Calculated properties

AlCN3NbTa2 (No. 25) / DFT-PBEsol (remark: doubtful: it includes the strain energy of another functional's geometry) / formation energy: -0.96 eV per atom
ScGaAlN3 (Imm2) / MACE-MPA-0 (machine-learned potential) / atomic volume: 10.0 Å³ per atom
CuAu-type BiNa(1 1 0) surface, film thickness 19.2 Å / r²SCAN+D4 / vacuum work function: 3.11 eV
Y2HfSiO7 (Cm), (010) surface, 4.6 Å film / DFT-PBEsol / calculated minimum direct band gap: 3.469 eV
Al4NbTi(0 1 0) surface (No. 38), film thickness 7.8 Å / PET-OMat-S (machine-learned potential) / specific surface energy: 1.88 J/m^2
Cd6Te7Zn (No. 8) / MACE-MPA-0 (machine-learned potential) / bulk elastic modulus: 35 GPa
HfO4Sn(1 0 0) surface (No. 65), film thickness 10.1 Å / DFT (LDA) / calculated energy band gap: 1.27 eV
Cu3Ni2(0 0 1) surface (No. 71), film thickness 6.3 Å / DFT-PBE / vacuum work function: 4.54 eV
cubic Laves phase Mn2Zr, neutral Mn_Zr, 24-site supercell, μ_Zr at the Zr-rich limit / SevenNet-l3i5 (machine-learned potential) / formation enthalpy: 1.97 eV
Ge (P43212), (001) surface, 7.0 Å film, hydrogen-capped / DFT-PBEsol / E_vac − E_CBM: 3.67 eV
Cu2HgSiSe4 (I-4), Ge substituting for Si, 1 in 4 / DFT-PBEsol / substitutional energy: 0.32 eV
delafossite copper scandium oxide (No. 166) / DFT-PBEsol / calculated energy band gap: 2.17 eV [measured: optical gap = 3.88 eV (3-layer polytype, powder, UV-vis absorption spectra)]
ordered Sn0.5Ge0.5HfO3, Nb_Hf in a sheet, 1 out of 6 / DFT-PBEsol (remark: doubtful) / vacuum work function: 3.65 eV
ordered Zr0.8Ti0.2C (No. 12), neutral V_C (next to 2 Ti and 4 Zr), 30-atom simulation cell, with respect to the elemental phases / vdW-DF-C09 (remark: doubtful: it includes the strain energy of another functional's geometry) / formation enthalpy: 1.22 eV
Ba2CoCuO6 (No. 164) / AM05 / largest local magnetic moment (spin contribution): 0.697 μ_B
ordered In0.5Ga0.5Se (No. 156), free-standing 2D crystal, N = 2 layers / DFT (LDA) / E_vac − E_CBM: 4.72 eV
SbScSe2Te (No. 160), free-standing 2D crystal, 1L / hybrid DFT (HSE06) (remark: doubtful) / E_vac − E_CBM: 3.92 eV
InGaNAs (R3m), neutral In vacancy, 28-atom cell, from the pure elements / DFT-PBE / formation enthalpy: 3.10 eV
L10 CuNi (No. 123), Zn_Cu, 1 out of 16 / DFT-PBEsol / substitutional energy: -0.65 eV
ordered Hf0.5Ti0.5O2 (No. 119), neutral V_Ti, 30-atom simulation cell, with respect to the elemental phases / DFT (r2SCAN) / formation enthalpy: 17.20 eV
ordered Cd0.5Hg0.5Te(11-20) surface (No. 156), film thickness 4.6 Å / DFT-PBEsol / valence band maximum below the vacuum level: 5.36 eV
NiAs-type nickel bismuthide(11-20) surface, film thickness 10.3 Å / MACE-MPA-0 (machine-learned potential) / specific surface energy: 0.80 J/m^2
WC-type vanadium nitride / DFT-PBE / average electron speed at the Fermi level: 2.533 10⁵ m/s
WMoS3Se, sheet / WC (remark: doubtful) / E_vac − E_CBM: 4.25 eV